According to r2SCAN, CsPO₂F₂ (No. 62) has an enthalpy of formation of -2.72 eV atom⁻¹.
According to r2SCAN, AlHf₂Si₂ (No. 71) has an enthalpy of formation of -0.67 eV atom⁻¹.
According to HSE06, MnNa₂O₃ (No. 12) has an enthalpy of formation of -1.72 eV atom⁻¹.
At the r2SCAN level, AlInSc₂ (No. 225) shows an enthalpy of formation of -0.46 eV atom⁻¹.
At the r2SCAN level, CeCs₂Cl₆ (No. 164) shows an enthalpy of formation of -2.37 eV atom⁻¹. Experimentally, CeCs2Cl6 (phase not stated) has a formation enthalpy of -1974.1 kJ/mol (298 K).
At the r2SCAN level, NbTiB₂ (No. 38) shows an enthalpy of formation of -0.88 eV atom⁻¹.
At the HSE06 level, Ti₄FeMgO₁₀ (No. 38) shows an enthalpy of formation of -2.98 eV atom⁻¹.
At the r2SCAN+U level, MnP₂O₇ (No. 176) shows an enthalpy of formation of -2.24 eV atom⁻¹.
According to r2SCAN+rVV10, ZnCu₂GeTeS₃ (No. 1) has an enthalpy of formation of -0.44 eV atom⁻¹.
According to r2SCAN, FeGa (R-3m) has an enthalpy of formation of -0.10 eV atom⁻¹.
According to r2SCAN, Au2Bi (Fd-3m) has an enthalpy of formation of 0.02 eV atom⁻¹.
According to r2SCAN+U+rVV10, beta-MgMoO4 (C2/m) (no spin) has an enthalpy of formation of -2.38 eV atom⁻¹. When MgMoO4 (C2/m) is measured, the formation enthalpy is -1400 kJ/mol (298 K, Kubaschewski's thermochemical tables).